DFT results

We ran DFT-PBE on the (100) surface of NaBiSSe (Pmn21) (4.2 Å film) and found that its E_surf is 0.20 J m-2.

We ran rev-vdW-DF2 on the (11-20) surface of aluminum diboride (AlB2) (P6/mmm) (6.0 Å film) (remark: doubtful: it includes the strain energy of another functional's geometry) and found that its E_surf is 2.29 J m-2.

We ran PBE+D3(BJ) on MoSSe (P-3m1) and found that its unit cell dimension a is 3.212 Å and its c-axis length is 12.41 Å.

When Hf2N2ClBr (R3m) is calculated with PBE+D3(BJ), the mean atomic volume is 17.5 Å^3/atom.

We ran DFT-PBE on the (001) surface of HfNbO4 (I41/a) (5.2 Å film) and found that its E_surf is 0.80 J m-2.

When the (100) surface of IrSbS (Pmn21) (7.7 Å film) is calculated with PET-OMAD-S (machine-learned potential), the E_surf is 1.43 J m-2.

Measurements on VC (Fm-3m) find a band gap of 0 eV (NaCl type, a metal, no gap). When rock-salt vanadium monocarbide is calculated with DFT-r2SCAN, the theoretical band gap is 0.00 eV.

We ran DFT-PBEsol on the (110) surface of HfTiRuCu (P4mm) (4.4 Å film) and found that its work function is 4.13 eV.

When Sb_Ge in GeSiO4 (P-421m) (1 in 4) is calculated with SCAN (remark: doubtful: it includes the strain energy of another functional's geometry), the energy of substitution is 4.04 eV.

We ran DFT-PBEsol on CdMgZn2O4 (Amm2) and found that its speed of sound (longitudinal, polycrystalline) is 5.407 km s⁻¹, its polycrystalline transverse sound velocity is 2.300 km s⁻¹ and its ΘD (elastic) is 325.4 K.

We ran DFT-r2SCAN on the (100) surface of Ga2AlSb3 (Imm2) (8.7 Å film) and found that its conduction band minimum below the vacuum level is 3.95 eV.

When HfZrTi2O8 (P-4m2) is calculated with PBEsol0, the theoretical band gap is 4.59 eV.

We ran DFT-r2SCAN on AuInSn2 (P-6m2) and found that its ΔHf is -0.02 eV/atom.

When the (100) surface of HfTiO4 (C2/m) (15.1 Å film) is calculated with DFT-PBEsol, the IP is 6.02 eV.

We ran DFT-PBEsol on MnBi2Se4 (P-1) (remark: not the ground state) and found that its unit cell dimension a is 4.022 Å, its lattice parameter b is 6.833 Å and its c-axis length is 13.73 Å.

When AlCu (C2/m) is measured, the formation enthalpy is -9.8 kcal/mol (298 K). We ran vdW-DF on AlCu (R-3m) and found that its ΔHf is -0.10 eV/atom.

We ran DFT-r2SCAN on Hf_Zr in ZrMoN2 (P-6m2) (25% Hf) and found that its unit cell dimension a is 2.984 Å, its c-axis length is 5.662 Å, its average nearest-neighbor distance at the 6-coordinate dopant site is 2.295 Å and its relative change in volume per atom is -0.558 %.

When the (010) surface of Ru2GeSi (Pmn21) (11.7 Å film) is calculated with DFT-PBEsol, the DOS near EF (about ±0.2 eV) is 0.638 states/eV per atom.

We ran DFT-PBEsol on the (111) surface of bcc Fe (Im-3m) (14.6 Å film) and found that its net magnetization is 2.28 μB/atom.

We ran rSCAN on BaCaAl4Ga4 (Cmmm) and found that its DOS near EF (about ±0.4 eV) is 0.273 states/eV per atom.

We ran DFT-PBEsol on the (100) surface of TaNbN (P4/nmm) (4.7 Å film) and found that its work function is 3.87 eV.

When Be2CdZnSe4 (Cm) is calculated with DFT-PBEsol, the me* is 0.16 m₀.

We ran DFT (LDA) on Hf3S4Se2 (C2/m) and found that its mean atomic volume is 21.6 Å^3/atom.

When a sheet of WMoS4 (Pm) (1 layer) is calculated with DFT (LDA), the conduction band minimum below the vacuum level is 4.25 eV.

When TeSe2 (C2) is calculated with PET-MAD-S 1.6 (machine-learned potential) (remark: doubtful: it relaxed to a cell whose proportions differ from the given one's by over 8%), the frequency of the highest optical mode at Γ in the computed cell is 214.3 cm^-1 and the enthalpy of mixing ΔH_mix with respect to pure P3121 tellurium and P3121 selenium is -4.876 meV per atom.

As measured, bulk ZnS (2H, P63mc) has a band gap of 3.91 eV (2 K, gap at Gamma). We ran PBE0@PBE on the (10-10) surface of 2H-zinc(II) sulfide (10.0 Å film) and found that its theoretical band gap is 4.09 eV.

We ran DFT-PBEsol on the (110) surface of MoGeSi (I4mm) (4.6 Å film) and found that its mean NN distance is 2.517 Å, its slab thickness d between the centres of the outermost atoms is 2.552 Å and its minimum atomic pair distance r_min is 2.468 Å.

When a 2D sheet of gallium(II) telluride (GaTe) (R3m) (3 layers) is calculated with HSE06@PBE (remark: doubtful), the conduction band minimum below the vacuum level is 3.90 eV.

In experiments on AlP (F-43m), the band gap is 2.45 eV (300 K). When zinc-blende AlP (F-43m) is calculated with PBE0, the theoretical largest spacing between adjacent energy levels near the Fermi level is 3.185 eV and the theoretical energy separation between the highest filled and lowest empty states is 3.185 eV.

We ran HSE03 on the (001) surface of wolframite-type indium niobate (7.7 Å film) and found that its theoretical band gap is 3.82 eV.

We ran PET-OMAD-S (machine-learned potential) on NaPtInPb (F-43m) and found that its mean atomic volume is 20.5 Å^3/atom.

Experiment gives WTe2 (Pmn21) a work function of 4.9 eV ((001) face, laser ARPES). We ran PBE+D3(BJ) on a sheet of WTe2 (Pmn21) (2 layers) (remark: doubtful: the result may have an error that comes from the set-up or the analysis) and found that its work function is 4.35 eV.